Computed values

Sn2SiS4 in P21/c by rev-vdW-DF2 → formation energy -0.7 eV/atom
ordered Sn₀.₅Ge₀.₂₅Si₁.₂₅C in Pm by rSCAN (remark: doubtful: it includes the strain energy of another functional's geometry) → formation energy 0.7 eV/atom
B20 PtGa by MACE-MPA-0 (machine-learned potential) → formation energy -0.7 eV/atom; vs experimental value: formation enthalpy -114.6 kJ/mol (298 K, direct synthesis calorimetry)
Hf₂Al₃NbC₆ in C2 by PBE → formation energy -0.1 eV/atom
ordered In₀.₅Ga₀.₅Se₀.₅Te₀.₅ in R3m by PBE+D3(BJ) → formation energy -0.3 eV/atom
RhAl₃ in Pm-3m by WC (remark: doubtful: it includes the strain energy of another functional's geometry) → formation energy -0.5 eV/atom
Y₇ScIn₄N₁₂ in I4/mmm by r2SCAN+rVV10 → formation energy -1.3 eV/atom
TiPtNiAl₃ in Amm2 by PBEsol → formation energy -0.7 eV/atom
ordered Sr₀.₅Ca₀.₅SnO₃ in I-42m by MACE-MPA-0 (machine-learned potential) → formation energy -2.4 eV/atom
Mo₄W₂C₃Si₃ in P321 by SevenNet-0 (machine-learned potential) → formation energy -0.2 eV/atom
InGa₂Sb₃ in I-4m2 by LDA (remark: doubtful: it includes the strain energy of another functional's geometry) → formation energy -0.1 eV/atom
Hf₂Zr₂C₃N in R-3m by LDA (remark: doubtful: it includes the strain energy of another functional's geometry) → formation energy -1.4 eV/atom